compound, space group, system, functional, remark, E_form [eV/atom], lab value
monoclinic Ga3Al3As2Sb4, Cm, -, DFT (PBE), -, -0.22, -
monoclinic Ga2Al3P2As3, Cm, -, DFT (PBE), -, -0.47, -
rhombohedral Ga2Se3, R-3c, -, AM05, doubtful: it includes the strain energy of another functional's geometry, -0.41, Ga2Se3 (phase not stated): formation enthalpy -406 kJ/mol
rhombohedral ScNbPS2, R3m, -, PBE+D3(BJ), -, -1.29, -
wurtzite InN, -, -, PET-OMat-S (machine-learned potential), -, 0.03, formation enthalpy -4.8 kcal/mol (298 K)
rhombohedral CuAlHf2O6, R3, -, DFT (PBE), -, -2.68, -
monoclinic InGa2Al2As5, Cm, -, PET-OMAD-S (machine-learned potential), -, -0.33, -
orthorhombic BaF2, Pnma, -, SevenNet-0 (machine-learned potential), -, -3.83, BaF2 (Fm-3m): formation enthalpy -1208 kJ/mol (298 K)
2H ε-GaSe, -, -, DFT-LDA, doubtful: it includes the strain energy of another functional's geometry, -0.55, formation enthalpy -159 kJ/mol (298 K)
rhombohedral CdZnSe2, R3m, -, MACE-MPA-0 (machine-learned potential), -, -0.66, -
monoclinic Sn2Ge5C, Pm, -, DFT-LDA, doubtful: it includes the strain energy of another functional's geometry, 0.55, -
trigonal HfSSe, P3m1, "2D form, 1L", DFT (r2SCAN), doubtful: it includes the strain energy of another functional's geometry, -1.68, -
trigonal NbMoSe4, P-3m1, -, PBE+D3(BJ), -, -0.75, -
Ni2B, I4/mcm, -, SevenNet-0 (machine-learned potential), -, -0.31, "formation enthalpy -63.8 kJ/mol (tetragonal, 298 K)"
rhombohedral V3CrTe6, R-3, -, DFT (PBE), -, -0.29, -
ZrTi, P-3m1, -, DFT (PBEsol), -, 0.05, -
triclinic Al5Ga3C2O8, P1, -, MACE-MPA-0 (machine-learned potential), -, -2.04, -
beta-Si3N4, P63/m, -, PBE+D3(BJ), doubtful: it includes the strain energy of another functional's geometry, -1.22, "formation enthalpy -828 kJ/mol, or -1.226 eV/atom (powder, 298.15 K, fluorine combustion calorimetry)"
monoclinic HfSnS4, P2/m, -, DFT-LDA, doubtful: it includes the strain energy of another functional's geometry, -1.04, -
cubic Y6Tl2SiC, Fm-3m, -, vdW-DF-cx, -, -0.43, -
monoclinic Co2Os, C2/c, -, PET-OMat-S (machine-learned potential), -, 0.07, -
hexagonal TaMoS4, P-6m2, -, rev-vdW-DF2, -, -1.10, -
CuZnSn, Fmmm, -, PET-MAD-S 1.6 (machine-learned potential), -, 0.07, -
triclinic MgCd2ZnTeSe3, P1, -, MACE-MPA-0 (machine-learned potential), -, -0.74, -